crystal & symmetry & theory & volume [Å³ per atom] & expt. \\
\hline
Li2SeCl6 & C2 & r2SCAN+rVV10 & 22.3 & - \\
trigonal bismuth orthophosphate & - & r2SCAN+rVV10 & 15.0 & volume 15.08 Å³/atom (diffraction) \\
iridium ditelluride & #205 & DFT-r2SCAN & 22.9 & IrTe2 (C2): volume 23.77 Å³/atom (100 K, diffraction) \\
Ca3BiF4 & #123 & r2SCAN+rVV10 & 17.4 & - \\